DFT results

| formula | space group | case | method | remark | highest-frequency Γ mode without LO–TO splitting [cm-1] | experimental value |
|---|---|---|---|---|---|---|
| w-BN | P63mc | -2.4% biaxial strain in the (0001) plane | PET-OMAD-S (machine-learned potential) | without LO-TO splitting | 1155 | unstrained BN (hexagonal, AA' stacking, P63/mmc): highest zone-centre phonon 1366 cm⁻¹ (Raman spectroscopy) |